{"formula": "PtCd2", "sg": "Cmcm", "case": "on the lattice of PtAg2", "xc": "HISS", "calculated band gap [eV]": 0.00}
{"formula": "TiInSeS", "sg": "#160", "xc": "PBEsol+DMFT", "largest lasting moment of a d shell in the paramagnet [μB]": 0.190, "largest instantaneous moment of a d shell [μB]": 1.539, "mass enhancement of the quasiparticles": 1.150}
{"formula": "FeB-type HfSi", "case": "under 7.5 GPa pressure", "xc": "PET-OMAD-S (machine-learned potential)", "remark": "without LO-TO splitting", "highest zone-center phonon frequency [cm⁻¹]": 435}
{"formula": "Sc₂MgSi₂ (scandium magnesium silicide)", "sg": "#127", "case": "cell parameters taken from Sc₂AlSi₂", "xc": "HSE", "remark": "doubtful", "density of states within about 0.2 eV of the Fermi level [states/eV per atom]": 0.296}
{"formula": "Ir-Au-Zn compound Ir₂AuZn₃", "sg": "#65", "xc": "PET-OMAD-S (machine-learned potential)", "remark": "without LO-TO splitting", "highest zone-center phonon frequency [cm⁻¹]": 220}
{"formula": "GeHfO₄", "sg": "#20", "xc": "TASK", "remark": "doubtful", "hole mass (harmonic mean over directions) [m_e]": 2.827}
{"formula": "Pb₂Zn₃Se₄Te", "sg": "#160", "xc": "r²SCAN", "formation energy [eV per atom]": -0.60}
{"formula": "MgCd3Zn2O6", "sg": "P3m1", "xc": "GGA-PBEsol", "volume [Å³ per atom]": 13.9}
{"formula": "GaAl2N3", "sg": "Imm2", "xc": "HSE", "calculated smallest direct gap [eV]": 4.615, "observed": "GaAl2N3 (alloy, P63mc): band gap = 4.87 eV (film, optical transmittance and reflectance)"}
{"formula": "MgZnSeTe", "sg": "Cc", "xc": "GGA-PBEsol", "remark": "without LO-TO splitting", "highest zone-center phonon frequency [cm⁻¹]": 285}
{"formula": "MgP₂ (magnesium phosphide)", "sg": "#33", "xc": "r²SCAN", "remark": "doubtful: two programs disagree under PBEsol", "volume [Å³ per atom]": 23.1}
{"formula": "LiO₂Cl", "sg": "#63", "case": "under 2 GPa pressure", "xc": "rVV10", "lowest optical phonon at the zone centre (negative if imaginary) [cm⁻¹]": 55.02}
{"formula": "Y-Ir-Zn compound YIrZn", "sg": "#63", "xc": "WC", "density of states within about 0.2 eV of the Fermi level [states/eV per atom]": 0.460}
{"formula": "Ca-Ag-In compound Ca₂AgIn", "sg": "#225", "xc": "SevenNet-0 (machine-learned potential)", "volume [Å³ per atom]": 27.5}
{"formula": "BaSrZrS₄ (barium strontium zirconium sulfide)", "sg": "#11", "case": "cell parameters taken from BaSrTiS₄", "xc": "DSH", "calculated smallest direct gap [eV]": 3.893}
{"formula": "Ir-Zn-Zr-Al compound Ir₆Zn₃ZrAl₂", "sg": "#71", "xc": "HISS", "density of states within about 0.4 eV of the Fermi level [states/eV per atom]": 0.157, "energy of mixing from Ir2ZnAl and Ir2ZnZr in the Fm-3m structure [meV/atom]": 3.772}